formula  symmetry  case  method  remark  result  experiment
Ga3AlN3As  P3m1, No. 156  +1.2% shear strain between [1-100] and [11-20]  optB88-vdW  -  DOS near E_F (about ±0.2 eV) 0.136 states/eV per atom  -
Mo2CuGa  Pmmm, No. 47  -  r²SCAN  -  volume per atom 14 Å3/atom  -
Co2MnAl  P4/mmm  -  GGA-PBEsol  -  E_form -0.3 eV per atom  Co2MnAl (alloy, Pm-3m): formation enthalpy = -110.4 kJ/mol (298 K, high-temperature direct synthesis calorimetry)
ordered CdS0.6Te0.4  R3m, No. 160  -  Stillinger-Weber (force field)  without LO-TO splitting  top zone-centre optical mode 361 cm-1  -
NbV3Ni8  Immm, No. 71  +0.5% biaxial strain in the (001) plane  CHGNet 0.3.0 (machine-learned potential)  -  volume per atom 12 Å3/atom  -
MnCoTe  F-43m  -  r²SCAN  -  magnetization M 1.3 μB/atom  -
tantalum disilicide  Cmcm, No. 63  -  MACE-MPA-0 (machine-learned potential)  without LO-TO splitting  top zone-centre optical mode 423 cm-1  -
CuGaCl4  I-4, No. 82  -1% biaxial strain in the (001) plane  r²SCAN  -  (001) out-of-plane strain 0.909 %  -